Calculated properties

Task: estimate the DFT (r2SCAN) result for Fe<sub>4</sub>PaP<sub>12</sub> in Im-3.
Answer: formation energy -0.56 eV atom⁻¹

Task: estimate the r2SCAN+rVV10 result for NbAgN<sub>2</sub> in R-3m.
Answer: shear elastic modulus 56 GPa and modulus of elasticity in tension 153 GPa

Task: estimate the G0W0 from r2SCAN (with r2SCAN's spin-orbit coupling added) result for xenotime-type LuPO<sub>4</sub>.
Answer: calculated direct QP gap (G₀W₀+SOC) 9.23 eV and calculated energy of the minimum direct gap above E<sub>g</sub> in G₀W₀ with SO coupling 0.02 eV

Task: estimate the DFT (r2SCAN) result for the (11-23) surface of Mn4AlSi3 in R3.
Answer: surface energy 1.71 J m⁻²

Q: What does r2SCAN with the coupling to phonons give for Ta<sub>6</sub>CsS<sub>8</sub> in P-6?
A: The linear specific heat coefficient at the r2SCAN level is 6.57 mJ/(mol K²).

Task: estimate the r2SCAN+U+rVV10 result for Cu<sub>2</sub>PbO<sub>3</sub> in Pmmn.
Answer: K<sub>0</sub> 52 GPa

Task: estimate the DFT (r2SCAN) result for ScMnCo4Al2 in R-3m (remark: the magnetic order is undecided).
Answer: magnetization M 0.52 Bohr magnetons per atom

Task: estimate the hybrid DFT (HSE06) result for RbK2Na6Bi3 in P-3m1 (remark: without spin-orbit coupling).
Answer: calculated electronic band gap 0.52 eV

Q: What does r2SCAN+rVV10, from the optical spectrum give for Ga<sub>2</sub>NiLi in Fm-3m?
A: The Drude plasma frequency is 7.29 eV.

Q: What does hybrid DFT (HSE06) give for Al<sub>4</sub>GaN<sub>5</sub> in I-4m2?
A: The formation energy is -1.30 eV atom⁻¹.

Task: estimate the DFT (r2SCAN) result for AgY in Cmcm.
Answer: volume per atom 24.6 Å3/atom
In the lab, AgY (Pm-3m) shows a volume of 23.52 Å³/atom (diffraction).

Q: What does AMSET without the carriers' screening of phonons (r2SCAN's bands fitted to HSE06's, with spin-orbit coupling) give for Na2InGaGe4 in Cc (temperature: 600, bands: hse06, carriers: holes, doping: 19)?
A: The thermoelectric power from AMSET for 10¹⁹ holes/cm³ at 600 K is 426 μV K⁻¹, the maximum p-type power factor at 600 K from AMSET is 70.7 μW/(cm K²), the doping-optimised p-type AMSET power factor along the most favourable axis at 600 K is 103.0 μW/(cm K²), the p-type power factor anisotropy at 600 K (AMSET, best-axis peak over worst-axis value at the same doping) is 6.9 and the peak p-type ZT at 600 K with an assumed lattice thermal conductivity is 1.73.

Q: What does DFT (r2SCAN) give for GaP<sub>3</sub>N<sub>6</sub> in Fdd2?
A: The phononic thermal conductivity κ<sub>ph</sub> parallel to the crystallographic a axis at 300 K from the BTE at the r2SCAN level is 21.11 W/m·K, the lattice contribution to the thermal conductivity along b at 300 K (Boltzmann transport, r2SCAN meta-GGA) is 15.54 W/m·K, the lattice contribution to the c-axis thermal conductivity at 300 K from Boltzmann transport theory at the r2SCAN level is 28.13 W/m·K, the phonon MFP at 50% of cumulative κ<sub>L</sub> at 300 K from the Boltzmann transport equation with r2SCAN is 131.9 nm, the isotropic average of the lattice thermal conductivity tensor at 300 K without isotopic disorder (phonon Boltzmann equation, r2SCAN meta-GGA) is 21.88 W/m·K and the four-phonon contribution to the total scattering rate of heat-carrying phonons at 300 K (BTE, r2SCAN) is 3.9 %.

Task: estimate the HSEsol result for wurtzite BeTe.
Answer: calculated lowest direct bandgap 3.56 eV, calculated band-gap energy (incl. SOC) 2.46 eV, density 5.18 g/cm^3 and energy relative to the most stable decomposition products 5 meV atom⁻¹
Measurements on BeTe (F-43m) find a smallest direct gap of 4.1 eV (298 K) and a band gap of 2.8 eV (indirect). Measurements on BeTe (zincblende, F-43m) find a density of 5.09 g/cm³ (calculated density).

Q: What does r2SCAN+U give for Fe<sub>5</sub>F<sub>18</sub> in P-31m?
A: The K<sub>0</sub> is 29 GPa.

Q: What does DFT (r2SCAN) give for the (11-22) surface plane of Zn<sub>2</sub>Mo in P6<sub>3</sub>/mmc?
A: The surface energy is 2.01 J m⁻².

Q: What does r2SCAN, from the Fermi surface give for Sn<sub>3</sub>RhTc<sub>2</sub>Pa<sub>3</sub> in P-62m?
A: The average unscreened plasma frequency is 2.19 eV.

Task: estimate the DFT (r2SCAN) result for calcite LuBO<sub>3</sub>.
Answer: ε(0) 11.8

Task: estimate the G0W0 from r2SCAN result for Ga<sub>3</sub>CsF<sub>9</sub> in P6/mmm.
Answer: band narrowing at E<sub>F</sub> from r2SCAN to G0W0 -3 %, G0W0 occupied bandwidth (r2SCAN starting point) 2.07 eV and G0W0 quasiparticle weight at the Fermi level (r2SCAN starting point) 0.60

Task: estimate the DFT (r2SCAN) result for BaGeSi in P3m1.
Answer: magnetization M 0.00 Bohr magnetons per atom

Task: estimate the DFT (PBEsol) result for MgBiY<sub>3</sub>Se<sub>3</sub> in Pm-3m.
Answer: formation energy -1.38 eV atom⁻¹

Task: estimate the hybrid DFT (HSE06) result for Li<sub>2</sub>Ba<sub>3</sub>ZrP<sub>4</sub>O<sub>16</sub> in P3.
Answer: calculated electronic band gap 5.25 eV

Q: What does r2SCAN+rVV10 give for the (13-41) surface plane of Nb<sub>7</sub>Sr<sub>6</sub>O<sub>21</sub> in R-3?
A: The surface energy is 1.54 J m⁻².

Task: estimate the hybrid DFT (HSE06) result for HfAs<sub>2</sub>Se<sub>2</sub> in R-3m.
Answer: calculated lowest direct bandgap 1.17 eV

Q: What does DFT (r2SCAN) give for Ge<sub>4</sub>Si<sub>5</sub>O<sub>18</sub> in C2/c?
A: The density is 3.41 g/cm^3, the energy relative to the most stable decomposition products is 33 meV atom⁻¹ and the cohesive energy E<sub>c</sub> is 5.79 eV atom⁻¹.

Task: estimate the DFT (r2SCAN) result for SnBrF in P2<sub>1</sub>2<sub>1</sub>2<sub>1</sub>.
Answer: volume per atom 25.8 Å3/atom

Q: What does DFT (r2SCAN) give for AlN in I-43d?
A: The shear elastic modulus is 121 GPa and the modulus of elasticity in tension is 305 GPa.
In experiments on AlN (P63mc), the shear modulus is 131 GPa (ceramic, average over several tests, plate impact tests). In experiments on AlN (phase not stated), the Young's modulus is 300 GPa (ceramic, solid-phase sintered).

Task: estimate the r2SCAN+rVV10 result for the (105) surface plane of Bi<sub>2</sub>MgBa in I4/mmm.
Answer: work function φ 3.44 eV

Q: What does DFT (r2SCAN) give for AuRa<sub>2</sub>O<sub>4</sub> in I4/mmm?
A: The formation energy is -1.71 eV atom⁻¹.

Q: What does DFT (r2SCAN) give for KBa3VAs4 in P-43n (temperature: 300)?
A: The lattice contribution to the c-axis thermal conductivity at 300 K from Boltzmann transport theory at the r2SCAN level is 0.76 W/m·K.

Task: estimate the DFT (r2SCAN) result for Au<sub>2</sub>Li in R-3m.
Answer: volume per atom 16.2 Å3/atom

Task: estimate the Meep, on r2SCAN result for AlOsRe in I4mm.
Answer: contrast of the reticle's dense line/space pattern 93.3 % and mask-induced best-focus difference between two pitches 8.6 nm